{"compound": "alumina (Al2O3)", "space_group": "R3m, no. 160", "system": "+1.5% biaxial strain in the (0001) plane", "method": "GW (G₀W₀@PBE)", "calculated minimum direct energy gap [eV]": 6.348, "experiment": "unstrained Al2O3 (α, R-3c): band gap = 8.8 eV (300 K)"}
{"compound": "YZn", "space_group": "R-3m", "method": "DFT-PBEsol", "mass density [g/cm3]": 5.313, "average nearest-neighbor distance [angstrom]": 2.990, "unit-cell parameter a [angstrom]": 3.597, "lattice constant c [angstrom]": 12.91, "shortest interatomic distance involving Zn [angstrom]": 2.990}
{"compound": "ScBN2", "space_group": "R-3m", "method": "DFT-PBEsol", "frequency of the lowest Γ-point optical mode (negative values denote imaginary frequencies) [cm^-1]": -508.3}
{"compound": "HfZrO4", "space_group": "P-4m2", "system": "-1.5% biaxial strain in the (001) plane", "method": "DFT-PBE", "atomic volume [Å3/atom]": 11.0}
{"compound": "stannite copper zinc germanium selenide", "method": "MACE-MPA-0 (machine-learned potential)", "atomic volume [Å3/atom]": 22.6, "experiment": "volume = 21.73 Å³/atom (diffraction)"}
{"compound": "lithium niobite (LiNbO2)", "space_group": "P3m1, no. 156", "method": "rev-vdW-DF2", "calculated energy gap [eV]": 0.00}
{"compound": "BaLa2HfO6", "space_group": "R32", "method": "DFT-PBEsol", "E_form [eV per atom]": -3.10}
{"compound": "ordered Mg0.4Zn0.6O", "space_group": "R-3m, no. 166", "system": "+1% uniaxial strain along [11-20]", "method": "DFT (LDA)", "calculated minimum direct energy gap [eV]": 1.716, "experiment": "Mg0.4Zn0.6O (alloy, wurtzite, P63mc): optical gap = 4.35 eV (film, 298 K, direct-gap plot, excitonic edge, barrier layer, optical transmittance)"}
{"compound": "NbSiC2", "space_group": "P3m1, no. 156", "method": "PET-OMat-S (machine-learned potential)", "atomic volume [Å3/atom]": 12.4}
{"compound": "IrRuNa4O6", "space_group": "C2, no. 5", "system": "+1% uniaxial strain along [100]", "method": "HSE06@PBE", "calculated energy gap [eV]": 0.92}
{"compound": "ordered Ba0.5Sr0.5PbO3", "space_group": "Imm2, no. 44", "method": "DFT-PBEsol", "electron effective mass [m_0]": 0.47}
{"compound": "ordered In0.75Al0.25Sb", "space_group": "Pmm2, no. 25", "system": "+1.5% biaxial strain in the (100) plane", "method": "SevenNet-0 (machine-learned potential)", "E_strain [meV per atom]": 2.711, "average in-plane stress (tensile positive) [GPa]": 0.825}